Relaxed structures from a DFT study of interstitial Ag in Sb2Se3 (Pnma)

They can include metastable forms and reference structures, such as a clean host or a free molecule. Learned potentials proposed many of the starting structures, and made any amorphous part.

A periodic cell (AgSb48Se72, charge -1), relaxed in r2SCAN+rVV10:
121
Lattice="0 11.9659 11.609 0 11.9659 -11.609 -12.0115 0 11.609" pbc="T T T"
Se -0.633 10.934 -7.252
Se -0.598 14.946 -7.286
Sb -1.738 8.916 -5.31
Sb -1.713 12.887 -5.339
Sb -6.342 10.937 -3.791
Se -2.476 10.97 -3.512
Se -2.527 14.945 -3.549
Se -2.566 7.081 -3.398
Se -8.532 10.935 -2.241
Sb -0.277 14.963 -2.199
Sb -0.337 6.951 -1.968
Sb -0.35 2.975 -1.912
Sb -0.238 10.888 -1.918
Sb -0.274 18.984 -1.939
Se -5.348 8.933 -1.473
Se -5.39 12.931 -1.496
Se -5.393 16.963 -1.504
Se -1.45 12.978 -0.677
Se -1.448 16.913 -0.658
Se -1.501 5.023 -0.523
Se -1.539 9.054 -0.53
Se -1.525 20.843 -0.521
Sb -7.784 8.921 -0.418
Sb -7.77 12.927 -0.423
Sb -4.295 19.071 0.34
Sb -4.287 10.842 0.362
Sb -4.32 14.955 0.388
Sb -4.231 6.938 0.474
Se -10.438 10.956 0.701
Se -6.638 6.949 1.494
Se -6.639 10.947 1.502
Se -6.675 14.95 1.491
Sb -11.637 12.945 2.053
Se -3.524 12.931 2.216
Se -3.517 16.966 2.218
Se -3.486 20.946 2.249
Se -3.482 4.972 2.305
Se -3.485 8.952 2.256
Ag -1.752 14.982 2.47
Se -9.497 8.866 3.59
Se -9.45 12.925 3.603
Se -9.459 16.977 3.597
Sb -5.657 8.963 3.824
Sb -5.653 12.962 3.843
Sb -5.65 16.942 3.832
Sb -5.657 20.933 3.819
Sb -5.669 4.977 3.875
Se -0.642 7.001 4.357
Se -0.724 11.06 4.415
Se -0.712 18.825 4.396
Se -0.641 14.945 4.874
Se -4.466 2.98 5.208
Se -4.467 6.97 5.201
Se -4.446 10.954 5.164
Se -4.415 14.948 5.167
Se -4.448 18.944 5.164
Se -4.468 22.922 5.193
Sb -10.317 6.904 5.34
Sb -10.248 10.875 5.362
Sb -10.241 14.953 5.384
Sb -10.251 19.038 5.35
Sb -1.717 5.043 6.255
Sb -1.731 9.021 6.293
Se -7.51 8.983 6.439
Se -7.476 12.95 6.449
Se -7.488 16.935 6.437
Se -7.523 20.917 6.437
Se -7.514 0.969 6.467
Se -7.518 4.986 6.467
Sb -1.775 12.936 6.46
Sb -1.785 16.93 6.464
Se -11.351 8.926 7.311
Se -11.336 12.947 7.322
Se -11.347 16.95 7.324
Se -11.44 5.033 7.587
Sb -6.357 2.979 7.831
Sb -6.357 6.986 7.838
Sb -6.279 10.95 7.767
Sb -6.272 14.948 7.795
Sb -6.301 18.931 7.752
Se -2.487 6.949 8.099
Se -2.564 10.847 8.219
Se -2.599 14.944 8.271
Se -8.454 10.971 9.332
Se -8.451 14.942 9.315
Se -8.46 18.933 9.34
Se -8.543 2.98 9.381
Se -8.552 6.989 9.364
Sb -0.331 10.961 9.646
Se -5.33 8.984 10.127
Se -5.298 12.97 10.118
Se -5.301 16.934 10.113
Se -1.496 12.896 11.088
Sb -7.684 16.936 11.146
Sb -7.774 4.998 11.181
Sb -7.797 9.03 11.181
Sb -7.678 12.96 11.159
Se -10.331 10.723 12.043
Sb -4.23 10.999 12.076
Se -10.3 14.958 12.059
Sb -4.208 14.952 12.087
Se -10.356 19.094 12.126
Se -10.458 2.979 12.308
Se -10.441 6.955 12.307
Se -6.637 6.978 13.111
Se -6.64 10.977 13.097
Se -6.612 14.948 13.095
Sb -11.852 13.212 13.215
Sb -11.758 16.748 13.264
Sb -11.661 9.014 13.451
Sb -11.662 20.879 13.492
Sb -11.647 4.977 13.653
Se -3.482 12.957 13.91
Se -9.508 9.071 15.184
Se -9.584 13.051 15.168
Se -9.565 16.843 15.166
Sb -5.672 12.961 15.477
Sb -10.308 11.051 16.93
Sb -10.079 14.944 16.967
Se -11.357 8.987 18.934
Se -11.429 12.9 19.194

A periodic cell (AgSb48Se72, atomic moments summing to 0.5 μB), relaxed in r2SCAN+rVV10:
121
Lattice="0 11.9659 11.609 0 11.9659 -11.609 -12.0115 0 11.609" pbc="T T T"
Se -0.645 10.947 -7.275
Se -0.625 14.953 -7.288
Sb -1.75 8.944 -5.326
Sb -1.728 12.936 -5.349
Sb -6.375 10.946 -3.805
Se -2.504 10.982 -3.518
Se -2.524 14.95 -3.536
Se -2.558 7.065 -3.429
Se -8.549 10.945 -2.236
Sb -0.31 14.955 -2.081
Sb -0.312 10.934 -1.966
Sb -0.324 18.968 -1.963
Sb -0.346 2.984 -1.917
Sb -0.346 6.993 -1.936
Se -5.382 8.945 -1.479
Se -5.407 12.948 -1.497
Se -5.406 16.961 -1.497
Se -1.514 5.015 -0.554
Se -1.466 12.983 -0.62
Se -1.472 16.919 -0.617
Se -1.531 9.042 -0.546
Se -1.534 20.868 -0.542
Sb -7.786 8.954 -0.414
Sb -7.79 12.945 -0.421
Sb -4.301 10.876 0.371
Sb -4.363 14.957 0.361
Sb -4.298 19.038 0.377
Sb -4.248 6.956 0.473
Se -10.472 10.94 0.686
Se -6.646 6.963 1.501
Se -6.657 10.956 1.491
Se -6.705 14.956 1.49
Sb -11.66 12.948 2.025
Se -3.55 12.927 2.215
Se -3.545 16.984 2.219
Se -3.48 4.984 2.291
Se -3.497 8.973 2.254
Se -3.498 20.94 2.259
Ag -1.791 14.952 2.452
Se -9.499 8.905 3.593
Se -9.472 12.943 3.576
Se -9.475 16.969 3.578
Sb -5.664 4.986 3.847
Sb -5.666 8.977 3.827
Sb -5.665 20.941 3.833
Sb -5.678 12.971 3.86
Sb -5.675 16.946 3.857
Se -0.647 6.993 4.336
Se -0.705 11.034 4.371
Se -0.699 18.869 4.369
Se -0.644 14.955 4.781
Se -4.477 2.99 5.204
Se -4.482 6.988 5.198
Se -4.474 10.97 5.182
Se -4.433 14.955 5.166
Se -4.473 18.94 5.186
Se -4.48 22.925 5.198
Sb -10.324 6.925 5.383
Sb -10.267 10.923 5.366
Sb -10.256 14.953 5.369
Sb -10.27 18.986 5.368
Sb -1.733 5.007 6.261
Sb -1.753 9.003 6.283
Se -7.544 8.984 6.439
Sb -1.783 12.947 6.426
Se -7.511 12.963 6.441
Se -7.518 16.936 6.438
Sb -1.784 16.965 6.43
Se -7.551 20.925 6.442
Se -7.544 0.984 6.453
Se -7.543 4.994 6.454
Se -11.372 8.959 7.317
Se -11.358 12.955 7.314
Se -11.363 16.953 7.317
Se -11.415 5.033 7.496
Sb -6.372 2.985 7.81
Sb -6.372 6.992 7.807
Sb -6.338 10.959 7.789
Sb -6.318 14.951 7.812
Sb -6.346 18.933 7.779
Se -2.511 6.957 8.09
Se -2.566 10.877 8.18
Se -2.578 14.954 8.218
Se -8.491 14.945 9.345
Se -8.551 2.984 9.374
Se -8.55 6.994 9.373
Se -8.513 10.977 9.358
Se -8.507 18.934 9.364
Sb -0.353 10.944 9.668
Se -5.374 8.992 10.134
Se -5.33 12.967 10.124
Se -5.335 16.942 10.122
Se -1.514 12.924 11.057
Sb -7.792 4.986 11.183
Sb -7.786 8.986 11.189
Sb -7.713 12.949 11.167
Sb -7.717 16.942 11.167
Sb -4.249 10.994 12.083
Se -10.345 14.957 12.14
Sb -4.236 14.958 12.076
Se -10.405 10.906 12.214
Se -10.413 18.997 12.22
Se -10.478 2.987 12.283
Se -10.468 7.002 12.297
Se -6.659 6.99 13.099
Se -6.645 10.975 13.116
Se -6.623 14.954 13.114
Sb -11.706 13.071 13.381
Sb -11.697 16.846 13.394
Sb -11.66 4.995 13.635
Sb -11.663 9.02 13.587
Sb -11.664 20.894 13.592
Se -3.479 12.964 13.9
Se -9.503 9.034 15.203
Se -9.563 13.029 15.196
Se -9.558 16.874 15.197
Sb -5.664 12.966 15.455
Sb -10.329 11.016 16.991
Sb -10.127 14.95 17.02
Se -11.377 8.981 18.93
Se -11.413 12.909 19.103

A periodic cell (AgSb24Se36, charge +3), relaxed in HSE06:
61
Lattice="0 0 -11.609 0 -11.9659 0 -12.0115 0 0" pbc="T T T"
Sb -4.329 -0.964 -11.341
Sb -4.238 -8.946 -11.189
Sb -4.231 -4.91 -11.106
Se -10.583 -5.077 -10.883
Se -10.501 -1.058 -10.897
Se -10.507 -9.149 -10.827
Se -6.675 -5.018 -10.259
Se -6.625 -8.894 -10.164
Sb -0.079 -11.111 -10.138
Se -6.574 -0.905 -10.1
Sb -11.75 -3.051 -9.603
Se -3.356 -10.9 -9.523
Sb -11.768 -7.027 -9.502
Se -3.503 -6.924 -9.376
Se -3.521 -2.989 -9.415
Ag -9.011 -9.722 -8.789
Sb -5.487 -10.899 -8
Se -9.594 -7.073 -7.966
Se -9.621 -3.051 -7.996
Sb -5.611 -6.925 -7.751
Sb -5.665 -2.926 -7.823
Se -8.355 -11.666 -7.312
Se -0.686 -5.084 -7.311
Se -0.71 -9.077 -7.214
Se -0.681 -1.031 -7.223
Se -4.561 -0.943 -6.499
Se -4.482 -8.879 -6.424
Se -4.52 -4.891 -6.411
Sb -10.323 -5.017 -6.321
Sb -10.417 -1.255 -6.029
Sb -10.506 -8.902 -5.937
Sb -1.814 -11.09 -5.478
Sb -1.907 -7.087 -5.41
Sb -1.855 -3.108 -5.319
Se -7.637 -2.976 -5.23
Se -7.959 -10.998 -5.073
Se -7.578 -6.912 -5.13
Se -11.529 -11.041 -4.273
Se -11.484 -7.041 -4.32
Se -11.486 -3.156 -4.255
Sb -6.529 -1.02 -3.871
Sb -6.456 -4.911 -3.85
Se -2.588 -9.023 -3.583
Sb -6.383 -8.73 -3.631
Se -2.541 -1.106 -3.574
Se -2.497 -5.098 -3.545
Se -8.597 -9.021 -2.28
Sb -0.427 -8.936 -2.167
Se -8.589 -4.895 -2.214
Se -8.593 -0.97 -2.221
Sb -0.349 -1.157 -2.143
Sb -0.413 -5.057 -1.844
Se -5.48 -6.992 -1.682
Se -5.369 -10.936 -1.514
Se -5.427 -2.915 -1.523
Se -1.55 -11.031 -0.79
Se -1.557 -7.059 -0.585
Se -1.54 -3.036 -0.625
Sb -7.746 -10.948 -0.496
Sb -7.773 -6.886 -0.459
Sb -7.772 -2.975 -0.459

A periodic cell (AgSb24Se36, charge +2, net moment 1 μB), relaxed in HSE06:
61
Lattice="0 0 -11.609 0 -11.9659 0 -12.0115 0 0" pbc="T T T"
Sb -4.245 -5.166 -11.289
Sb -4.196 -1.191 -11.151
Sb -4.283 -9.135 -11.134
Se -10.505 -8.889 -10.903
Se -10.432 -4.88 -10.917
Se -10.47 -0.803 -10.888
Se -6.636 -5.137 -10.232
Ag -8.261 -11.275 -10.078
Se -6.626 -9.04 -10.023
Se -6.499 -1.32 -10.018
Sb -11.766 -10.808 -9.551
Sb -11.619 -6.856 -9.582
Sb -11.566 -2.889 -9.517
Se -3.408 -11.104 -9.392
Se -3.473 -7.116 -9.446
Se -3.41 -3.172 -9.438
Se -9.497 -6.845 -7.991
Se -9.444 -2.833 -7.98
Se -9.638 -10.824 -7.94
Sb -5.522 -11.077 -7.803
Sb -5.555 -7.057 -7.778
Sb -5.508 -3.119 -7.798
Se -0.592 -4.821 -7.284
Se -0.622 -8.814 -7.242
Se -0.622 -0.88 -7.226
Se -4.394 -9.046 -6.463
Se -4.379 -1.117 -6.457
Se -4.325 -5.113 -6.436
Sb -10.243 -4.821 -6.248
Sb -10.31 -8.695 -6.132
Sb -10.302 -0.884 -6.132
Se -7.415 -11.14 -5.287
Sb -1.686 -10.767 -5.337
Sb -1.692 -6.775 -5.286
Sb -1.692 -2.83 -5.342
Se -7.463 -7.108 -5.224
Se -7.454 -3.188 -5.211
Se -11.36 -10.824 -4.268
Se -11.307 -6.817 -4.289
Se -11.348 -2.865 -4.279
Sb -6.237 -9.122 -4.011
Sb -6.249 -1.167 -3.971
Sb -6.3 -5.137 -3.831
Se -2.479 -0.861 -3.567
Se -2.443 -8.799 -3.543
Se -2.435 -4.846 -3.517
Se -8.501 -9.042 -2.492
Se -8.507 -1.17 -2.47
Se -8.456 -5.121 -2.256
Sb -0.358 -0.824 -2.031
Sb -0.327 -8.808 -1.929
Sb -0.322 -4.816 -1.904
Se -5.271 -11.122 -1.681
Se -5.345 -7.154 -1.516
Se -5.326 -3.113 -1.53
Sb -7.72 -11.089 -1.104
Se -1.499 -10.797 -0.638
Se -1.485 -6.808 -0.587
Se -1.452 -2.812 -0.604
Sb -7.693 -7.096 -0.471
Sb -7.655 -3.198 -0.441

A periodic cell (AgSb24Se36, charge +1), relaxed in HSE06:
61
Lattice="0 0 -11.609 0 -11.9659 0 -12.0115 0 0" pbc="T T T"
Sb -4.283 -8.956 -11.159
Sb -4.295 -4.968 -11.219
Sb -4.275 -0.979 -11.171
Se -10.541 -9.033 -10.935
Se -10.511 -5.017 -10.934
Se -10.546 -1 -10.934
Se -6.679 -4.991 -10.191
Se -6.623 -8.764 -10.108
Se -6.612 -1.233 -10.131
Sb -11.828 -10.995 -9.699
Sb -11.672 -7.009 -9.59
Sb -11.68 -3.017 -9.592
Ag -7.761 -11.007 -9.391
Se -3.511 -10.966 -9.397
Se -3.488 -6.944 -9.414
Se -3.488 -3.014 -9.416
Se -9.55 -6.994 -8.005
Se -9.552 -2.988 -8.013
Se -9.806 -10.968 -7.935
Sb -5.598 -6.925 -7.804
Sb -5.595 -2.996 -7.802
Sb -5.508 -10.934 -7.596
Se -0.653 -4.976 -7.262
Se -0.679 -8.935 -7.21
Se -0.683 -1.012 -7.219
Se -4.4 -8.879 -6.406
Se -4.428 -4.957 -6.423
Se -4.404 -1.021 -6.412
Sb -10.298 -4.992 -6.256
Sb -10.347 -1.08 -6.163
Sb -10.35 -8.899 -6.137
Sb -1.737 -10.935 -5.333
Sb -1.758 -6.937 -5.333
Sb -1.755 -2.982 -5.337
Se -7.472 -11.005 -5.227
Se -7.528 -7.02 -5.194
Se -7.531 -3.025 -5.195
Se -11.406 -10.962 -4.275
Se -11.402 -6.946 -4.298
Se -11.404 -3.012 -4.296
Sb -6.367 -8.984 -3.852
Sb -6.369 -1.048 -3.863
Sb -6.387 -5.016 -3.833
Se -2.51 -8.939 -3.551
Se -2.516 -0.989 -3.558
Se -2.514 -4.964 -3.531
Se -8.577 -8.975 -2.36
Se -8.583 -1.027 -2.368
Se -8.558 -5.007 -2.3
Sb -0.388 -8.92 -1.985
Sb -0.394 -0.975 -1.999
Sb -0.408 -4.947 -1.935
Se -5.41 -10.974 -1.514
Se -5.418 -6.992 -1.529
Se -5.42 -2.998 -1.531
Sb -7.862 -10.994 -0.776
Se -1.554 -10.925 -0.666
Se -1.55 -6.938 -0.607
Se -1.549 -2.949 -0.608
Sb -7.766 -6.955 -0.481
Sb -7.775 -3.067 -0.495

A periodic cell (AgSb24Se36, net moment 1 μB), relaxed in HSE06:
61
Lattice="0 0 -11.609 0 -11.9659 0 -12.0115 0 0" pbc="T T T"
Sb -4.31 -8.96 -11.31
Sb -4.256 -4.9 -11.301
Sb -4.258 -1.055 -11.31
Se -10.32 -9.003 -11.105
Se -10.38 -4.971 -10.987
Se -10.381 -1.138 -11.026
Se -6.631 -8.974 -10.199
Se -6.589 -4.985 -10.195
Se -6.6 -1.001 -10.202
Sb -11.698 -10.884 -9.928
Sb -11.669 -7.11 -9.891
Sb -11.656 -3.029 -9.762
Se -3.558 -10.988 -9.462
Se -3.529 -6.952 -9.462
Se -3.483 -2.983 -9.459
Ag -1.775 -9 -9.168
Se -9.588 -10.928 -8.067
Se -9.564 -7.057 -8.065
Se -9.552 -3.006 -8.038
Sb -5.599 -2.955 -7.864
Sb -5.632 -10.927 -7.801
Sb -5.61 -6.945 -7.811
Se -0.693 -5.033 -7.259
Se -0.692 -0.936 -7.26
Se -0.626 -8.952 -6.853
Se -4.422 -8.94 -6.501
Se -4.461 -4.942 -6.485
Se -4.465 -0.962 -6.493
Sb -10.12 -9.007 -6.294
Sb -10.315 -5.015 -6.327
Sb -10.314 -1.011 -6.324
Sb -1.711 -2.958 -5.392
Se -7.494 -11 -5.208
Sb -1.735 -10.993 -5.244
Se -7.497 -7.011 -5.211
Sb -1.741 -6.901 -5.236
Se -7.532 -3.018 -5.229
Se -11.361 -2.995 -4.379
Se -11.39 -11.008 -4.203
Se -11.396 -6.925 -4.188
Sb -6.392 -4.998 -3.882
Sb -6.37 -1.041 -3.887
Sb -6.356 -9 -3.846
Se -2.526 -8.961 -3.476
Se -2.497 -4.879 -3.494
Se -2.494 -1.061 -3.495
Se -8.48 -8.975 -2.285
Se -8.5 -4.981 -2.274
Se -8.475 -1.017 -2.275
Sb -0.286 -8.948 -2.133
Sb -0.297 -4.932 -2.046
Sb -0.294 -1.029 -2.038
Se -5.358 -10.975 -1.554
Se -5.367 -6.967 -1.556
Se -5.365 -2.981 -1.523
Se -1.396 -10.966 -0.657
Se -1.402 -6.938 -0.646
Se -1.477 -2.971 -0.578
Sb -7.705 -10.987 -0.489
Sb -7.709 -6.975 -0.486
Sb -7.775 -2.994 -0.456

A periodic cell (AgSb24Se36, charge -1), relaxed in HSE06:
61
Lattice="0 0 -11.609 0 -11.9659 0 -12.0115 0 0" pbc="T T T"
Sb -4.285 -4.861 -11.327
Sb -4.291 -1.063 -11.309
Se -10.288 -8.971 -11.165
Sb -4.278 -8.953 -11.246
Se -10.301 -1.283 -11.183
Se -10.332 -4.963 -11.02
Se -6.631 -8.973 -10.193
Se -6.597 -4.993 -10.182
Se -6.632 -1.007 -10.191
Sb -11.805 -10.748 -10.044
Sb -11.699 -7.165 -9.953
Sb -11.612 -3.035 -9.856
Se -3.492 -2.978 -9.453
Se -3.572 -10.985 -9.437
Se -3.525 -6.958 -9.441
Ag -1.745 -8.97 -9.188
Se -9.62 -10.891 -8.066
Se -9.571 -7.086 -8.058
Se -9.543 -2.988 -8.038
Sb -5.607 -2.959 -7.857
Sb -5.662 -10.92 -7.804
Sb -5.623 -6.95 -7.813
Se -0.692 -5.05 -7.247
Se -0.71 -0.921 -7.221
Se -0.644 -8.96 -6.796
Se -4.445 -8.946 -6.487
Se -4.461 -4.943 -6.491
Se -4.467 -0.955 -6.506
Sb -10.308 -0.984 -6.351
Sb -10.121 -9.006 -6.292
Sb -10.311 -5.003 -6.34
Sb -1.71 -2.969 -5.373
Se -7.483 -11.019 -5.174
Sb -1.737 -11.011 -5.229
Se -7.485 -7.006 -5.19
Sb -1.74 -6.914 -5.237
Se -7.51 -3.015 -5.211
Se -11.348 -3.001 -4.395
Se -11.409 -11.024 -4.153
Se -11.412 -6.908 -4.148
Sb -6.376 -4.994 -3.851
Sb -6.318 -1.049 -3.871
Sb -6.338 -9.001 -3.846
Se -2.479 -4.883 -3.465
Se -2.474 -1.081 -3.472
Se -2.551 -8.951 -3.449
Se -8.464 -8.974 -2.286
Se -8.514 -4.982 -2.286
Se -8.449 -1.015 -2.291
Sb -0.292 -8.941 -2.166
Sb -0.28 -4.915 -2.015
Sb -0.26 -1.068 -1.998
Se -5.354 -6.966 -1.551
Se -5.347 -10.97 -1.543
Se -5.344 -2.983 -1.517
Se -1.419 -10.982 -0.689
Se -1.409 -6.93 -0.647
Sb -7.697 -10.991 -0.488
Sb -7.699 -6.962 -0.489
Se -1.502 -2.984 -0.544
Sb -7.857 -2.976 -0.447

A periodic cell (AgSb24Se36, charge +3), relaxed in DD-RSH-CAM:
61
Lattice="0 0 -11.609 0 -11.9659 0 -12.0115 0 0" pbc="T T T"
Sb -4.295 -0.946 -11.297
Sb -4.231 -8.901 -11.222
Sb -4.244 -4.899 -11.118
Se -10.518 -9.158 -10.862
Se -10.582 -5.091 -10.896
Se -10.495 -1.069 -10.901
Se -6.606 -8.89 -10.154
Se -6.681 -5 -10.233
Sb -0.085 -11.123 -10.137
Se -6.574 -0.891 -10.085
Sb -11.766 -3.062 -9.609
Se -3.33 -10.896 -9.522
Sb -11.797 -7.049 -9.531
Se -3.504 -6.914 -9.377
Se -3.518 -2.971 -9.397
Ag -9.01 -9.716 -8.796
Sb -5.482 -10.892 -8.013
Se -9.605 -7.072 -7.979
Se -9.612 -3.059 -8.005
Sb -5.63 -6.914 -7.75
Sb -5.679 -2.902 -7.805
Se -8.314 -11.641 -7.269
Se -0.704 -5.087 -7.319
Se -0.724 -9.091 -7.241
Se -0.683 -1.038 -7.232
Se -4.575 -0.918 -6.461
Se -4.501 -8.866 -6.404
Se -4.532 -4.883 -6.399
Sb -10.332 -5.02 -6.314
Sb -10.506 -8.89 -5.977
Sb -10.414 -1.273 -6.039
Sb -1.836 -11.1 -5.457
Sb -1.911 -7.08 -5.42
Sb -1.867 -3.112 -5.334
Se -7.596 -6.918 -5.152
Se -7.63 -2.978 -5.215
Se -7.992 -10.987 -5.014
Se -11.531 -11.051 -4.268
Se -11.484 -7.05 -4.334
Se -11.486 -3.174 -4.272
Sb -6.443 -4.923 -3.846
Sb -6.507 -1.032 -3.826
Sb -6.392 -8.774 -3.708
Se -2.591 -9.034 -3.587
Se -2.545 -1.115 -3.564
Se -2.497 -5.109 -3.547
Se -8.594 -9.004 -2.283
Sb -0.409 -8.963 -2.174
Se -8.586 -4.906 -2.211
Se -8.602 -0.961 -2.214
Sb -0.332 -1.144 -2.145
Sb -0.399 -5.06 -1.837
Se -5.451 -6.983 -1.658
Se -5.351 -10.925 -1.531
Se -5.427 -2.908 -1.533
Se -1.548 -11.048 -0.792
Se -1.562 -7.062 -0.582
Se -1.533 -3.031 -0.615
Sb -7.722 -10.935 -0.492
Sb -7.767 -6.905 -0.471
Sb -7.774 -2.978 -0.451

A periodic cell (AgSb24Se36, charge +2, net moment 1 μB), relaxed in DD-RSH-CAM:
61
Lattice="0 0 -11.609 0 -11.9659 0 -12.0115 0 0" pbc="T T T"
Sb -4.24 -5.165 -11.287
Sb -4.186 -1.19 -11.155
Sb -4.269 -9.127 -11.136
Se -10.5 -8.894 -10.907
Se -10.429 -4.878 -10.925
Se -10.49 -0.821 -10.9
Se -6.64 -5.136 -10.225
Ag -8.26 -11.278 -10.051
Se -6.608 -9.022 -10.017
Se -6.493 -1.33 -10.013
Sb -11.778 -10.819 -9.556
Sb -11.628 -6.858 -9.585
Sb -11.59 -2.886 -9.526
Se -3.396 -11.103 -9.389
Se -3.451 -7.109 -9.439
Se -3.395 -3.175 -9.432
Se -9.493 -6.845 -7.995
Se -9.452 -2.831 -7.989
Se -9.661 -10.816 -7.916
Sb -5.527 -11.074 -7.805
Sb -5.558 -7.054 -7.783
Sb -5.511 -3.122 -7.797
Se -0.602 -4.825 -7.285
Se -0.632 -8.806 -7.242
Se -0.632 -0.882 -7.228
Se -4.388 -9.045 -6.46
Se -4.373 -1.117 -6.453
Se -4.318 -5.112 -6.425
Sb -10.243 -4.82 -6.247
Sb -10.307 -8.699 -6.127
Sb -10.301 -0.881 -6.129
Se -7.414 -11.143 -5.297
Sb -1.693 -10.767 -5.334
Sb -1.698 -6.772 -5.282
Sb -1.699 -2.836 -5.337
Se -7.46 -7.109 -5.24
Se -7.453 -3.196 -5.225
Se -11.357 -10.824 -4.255
Se -11.307 -6.811 -4.275
Se -11.345 -2.867 -4.266
Sb -6.227 -9.121 -4.019
Sb -6.241 -1.171 -3.977
Sb -6.29 -5.14 -3.837
Se -2.483 -0.861 -3.559
Se -2.448 -8.799 -3.533
Se -2.447 -4.844 -3.502
Se -8.506 -9.033 -2.51
Se -8.512 -1.174 -2.486
Se -8.462 -5.121 -2.264
Sb -0.348 -0.827 -2.022
Sb -0.315 -8.807 -1.924
Sb -0.313 -4.816 -1.9
Se -5.263 -11.121 -1.701
Se -5.337 -7.155 -1.528
Se -5.32 -3.114 -1.542
Sb -7.723 -11.085 -1.109
Se -1.504 -10.793 -0.636
Se -1.488 -6.805 -0.58
Se -1.463 -2.816 -0.599
Sb -7.694 -7.103 -0.475
Sb -7.662 -3.192 -0.449

A periodic cell (AgSb24Se36, charge +1), relaxed in DD-RSH-CAM:
61
Lattice="0 0 -11.609 0 -11.9659 0 -12.0115 0 0" pbc="T T T"
Sb -4.271 -8.953 -11.164
Sb -4.289 -4.969 -11.22
Sb -4.264 -0.984 -11.177
Se -10.54 -9.039 -10.938
Se -10.508 -5.02 -10.941
Se -10.545 -0.999 -10.937
Se -6.682 -4.992 -10.185
Se -6.617 -8.757 -10.109
Se -6.607 -1.241 -10.134
Sb -11.849 -10.996 -9.703
Sb -11.682 -7.01 -9.593
Sb -11.688 -3.018 -9.595
Ag -7.782 -11.008 -9.389
Se -3.498 -10.967 -9.394
Se -3.477 -6.942 -9.406
Se -3.478 -3.015 -9.409
Se -9.546 -6.996 -8.01
Se -9.547 -2.986 -8.018
Se -9.831 -10.967 -7.922
Sb -5.606 -6.925 -7.804
Sb -5.602 -2.995 -7.801
Sb -5.503 -10.933 -7.587
Se -0.658 -4.976 -7.267
Se -0.687 -8.93 -7.211
Se -0.691 -1.016 -7.221
Se -4.396 -8.876 -6.395
Se -4.427 -4.956 -6.414
Se -4.4 -1.021 -6.401
Sb -10.293 -4.991 -6.255
Sb -10.346 -1.082 -6.156
Sb -10.349 -8.897 -6.131
Sb -1.744 -10.935 -5.331
Sb -1.766 -6.934 -5.331
Sb -1.762 -2.985 -5.335
Se -7.472 -11.006 -5.236
Se -7.529 -7.021 -5.205
Se -7.532 -3.026 -5.206
Se -11.404 -10.963 -4.267
Se -11.402 -6.942 -4.289
Se -11.403 -3.017 -4.287
Sb -6.358 -8.982 -3.857
Sb -6.361 -1.05 -3.868
Sb -6.379 -5.016 -3.839
Se -2.513 -8.937 -3.541
Se -2.52 -4.963 -3.519
Se -2.519 -0.99 -3.549
Se -8.585 -8.973 -2.372
Se -8.591 -1.028 -2.379
Se -8.564 -5.007 -2.308
Sb -0.375 -8.918 -1.981
Sb -0.382 -0.974 -1.995
Sb -0.397 -4.946 -1.929
Se -5.4 -10.974 -1.53
Se -5.413 -6.99 -1.541
Se -5.416 -2.999 -1.542
Sb -7.86 -10.994 -0.787
Se -1.557 -10.923 -0.664
Se -1.55 -6.936 -0.597
Se -1.549 -2.947 -0.599
Sb -7.77 -6.957 -0.483
Sb -7.779 -3.065 -0.497

A periodic cell (AgSb24Se36, net moment 1 μB), relaxed in DD-RSH-CAM:
61
Lattice="0 0 -11.609 0 -11.9659 0 -12.0115 0 0" pbc="T T T"
Sb -4.311 -8.961 -11.312
Sb -4.253 -4.898 -11.306
Sb -4.256 -1.058 -11.315
Se -10.318 -9.007 -11.109
Se -10.374 -4.97 -10.995
Se -10.376 -1.144 -11.036
Se -6.636 -8.974 -10.187
Se -6.592 -4.983 -10.185
Se -6.604 -1.004 -10.191
Sb -11.698 -10.899 -9.938
Sb -11.669 -7.099 -9.901
Sb -11.67 -3.03 -9.769
Se -3.568 -10.998 -9.459
Se -3.538 -6.944 -9.459
Se -3.48 -2.983 -9.452
Ag -1.779 -9.001 -9.17
Se -9.579 -10.927 -8.073
Se -9.555 -7.056 -8.071
Se -9.551 -3.005 -8.048
Sb -5.609 -2.954 -7.857
Sb -5.648 -10.927 -7.791
Sb -5.625 -6.943 -7.801
Se -0.692 -5.032 -7.268
Se -0.692 -0.936 -7.268
Se -0.616 -8.951 -6.848
Se -4.423 -8.939 -6.493
Se -4.46 -4.941 -6.478
Se -4.463 -0.961 -6.486
Sb -10.105 -9.006 -6.285
Sb -10.309 -5.014 -6.323
Sb -10.308 -1.01 -6.32
Sb -1.718 -2.959 -5.396
Se -7.498 -11.002 -5.213
Sb -1.742 -10.993 -5.247
Se -7.501 -7.011 -5.216
Sb -1.747 -6.901 -5.239
Se -7.536 -3.019 -5.239
Se -11.361 -2.995 -4.37
Se -11.389 -11.009 -4.193
Se -11.395 -6.923 -4.178
Sb -6.348 -9 -3.853
Sb -6.383 -4.997 -3.892
Sb -6.362 -1.043 -3.897
Se -2.522 -8.96 -3.469
Se -2.49 -4.879 -3.484
Se -2.488 -1.061 -3.486
Se -8.484 -8.975 -2.291
Se -8.504 -4.982 -2.283
Se -8.479 -1.016 -2.283
Sb -0.274 -8.948 -2.125
Sb -0.281 -4.929 -2.037
Sb -0.279 -1.03 -2.03
Se -5.357 -10.975 -1.566
Se -5.366 -6.966 -1.567
Se -5.364 -2.982 -1.539
Se -1.403 -10.966 -0.651
Se -1.408 -6.937 -0.64
Se -1.482 -2.97 -0.57
Sb -7.71 -10.986 -0.487
Sb -7.715 -6.974 -0.484
Sb -7.779 -2.994 -0.456
